{"formula": "LiTaTe2 (lithium tantalum telluride)", "sg": "No. 194", "xc": "PBEsol", "heat of formation [eV atom⁻¹]": -0.58}
{"formula": "orthorhombic PdGe", "case": "under 5 GPa", "expt.": "PdGe (Pnma) at ambient pressure: volume 15.75 Å³/atom (diffraction)", "xc": "optPBE-vdW", "volume per atom [Å3/atom]": 16.2}
{"formula": "Zr2WTi2C5 (zirconium tungsten titanium carbide)", "sg": "No. 160", "case": "uniaxial strain ∥ [0001]: +1%", "xc": "PBEsol", "theoretical electronic band gap [eV]": 0.00}
{"formula": "Cu8Ge (copper germanide)", "sg": "No. 139", "xc": "SevenNet-0 (machine-learned potential)", "heat of formation [eV atom⁻¹]": 0.00}
{"formula": "B20 MnSi", "case": "+1% equibiaxial strain in (110), other strain components zero", "xc": "CHGNet 0.3.0 (machine-learned potential)", "energy difference ΔE with respect to the unstrained lattice [meV atom⁻¹]": 2.229, "avg. in-plane stress (+ = tension) [GPa]": 2.813}
{"formula": "Sr2MnBr6 (strontium manganese bromide)", "sg": "No. 148", "xc": "Hartree-Fock", "net magnetization [μ_B/atom]": 0.56}
{"formula": "intermetallic PtCoCu6", "sg": "No. 123", "case": "+2.4% equibiaxial strain in (001), other strain components zero", "xc": "LDA", "net magnetization [μ_B/atom]": 0.18}
{"formula": "WAs (tungsten arsenide)", "sg": "No. 62", "xc": "r2SCAN", "ρ_calc [g cm⁻³]": 13.13, "⟨d_NN⟩ [angstrom]": 2.555, "a-axis lattice constant [angstrom]": 6.108, "length of lattice vector b [angstrom]": 3.403, "unit cell dimension c [angstrom]": 6.296, "average W-site bond length (6 nearest neighbors) [angstrom]": 2.610}
{"formula": "Ga5AlP2Sb4", "sg": "No. 5", "case": "-2.4% (001) biaxial strain", "xc": "r2SCAN", "distance from P to its farthest first-shell neighbor [angstrom]": 2.388, "lattice strain perpendicular to the (001) planes [%]": 2.032}
{"formula": "ordered Cd0.2Hg0.2Zn0.6Se", "sg": "No. 44", "case": "+3% (001) biaxial strain", "xc": "MACE-MPA-0+D3(BJ) (machine-learned potential)", "volume per atom [Å3/atom]": 25.6}
{"formula": "Ir2CoPdSi2 (iridium cobalt palladium silicide)", "sg": "No. 156", "case": "-2% (0001) biaxial strain", "xc": "HSE06", "theoretical electronic band gap [eV]": 0.00}
{"formula": "ZnTa2O6 (zinc tantalum oxide)", "sg": "No. 5", "case": "+1.2% (001) biaxial strain", "xc": "r2SCAN", "a-axis lattice constant [angstrom]": 10.07, "length of lattice vector b [angstrom]": 3.896, "unit cell dimension c [angstrom]": 6.267, "ρ_calc [g cm⁻³]": 7.648, "⟨d_NN⟩ [angstrom]": 1.888, "d_min(O–first shell) [angstrom]": 1.802}